DFT results

Crystal & Space group & Case & Theory & Theoretical smallest valence-to-conduction band separation at the same k-point [eV] & experiment \\
\hline
Pb$_{5}$Ge$_{3}$O$_{11}$ & P3 & - & PBE0 & 4.44 & band gap 3.2 eV (single crystal, approximate) \\
wurtzite-stannite Cu2CdGeS4 & Pmn21 & on the r2SCAN structure & r2SCAN0 & 2.57 & band gap 2.05 eV (orthorhombic) \\
spinel Si$_{3}$N$_{4}$ & - & geometry: r2SCAN & B3LYP & 5.36 & band gap 4.8 eV (c (cubic)) \\
La$_{4}$FeSb$_{2}$Se$_{10}$ & Pbcm & - & HSE06 hybrid DFT & 1.84 & - \\
orthorhombic SiP & Cmc2$_{1}$ & after r2SCAN+rVV10 structural relaxation & an optimally tuned hybrid & 2.10 & band gap 1.71 eV \\
KIn(TeO$_{3}$)$_{2}$ & Pnma & geometry: r2SCAN & G0W0@PBE & 4.79 & - \\
Fe$_{2}$GeO$_{4}$ & Fd$\bar{3}$m & - & PBE0 & 2.91 & optical gap 2.3 eV (spinel, single crystal, approximate, optical absorption edge) \\
Bi$_{6}$Cu$_{3}$S$_{10}$I & Pnma & geometry: r2SCAN & CAM-B3LYP & 3.83 & - \\
CdMoTeO$_{6}$ & P$\bar{4}$2$_{1}$m & - & HSE06 hybrid DFT & 4.64 & band gap 3.59 eV (tetragonal) \\
KAg$_{2}$SbS$_{4}$ & I$\bar{4}$2m & - & HSEsol & 2.33 & - \\
Ba$_{2}$ZnV$_{2}$O$_{8}$ & P2$_{1}$/c & - & HSE06 hybrid DFT & 5.27 & - \\
3C-GaP & - & geometry: r2SCAN & LC-ωPBE & 7.50 & smallest direct gap 2.9 eV (0 K) \\
cubic Rb$_{2}$S & - & - & PBE0 & 3.98 & - \\
Li$_{2}$In$_{2}$SiSe$_{6}$ & Cc & after r2SCAN+rVV10 structural relaxation & PBE0 & 3.12 & optical gap 2.54 eV (at an unstated temperature) \\
rutile TiO$_{2}$ & - & - & DFT-LDA & 1.86 & smallest direct gap 3.2 eV (rutile) \\
orthorhombic Cd$_{2}$SnO$_{4}$ & - & geometry: r2SCAN & PBE0 & 2.78 & - \\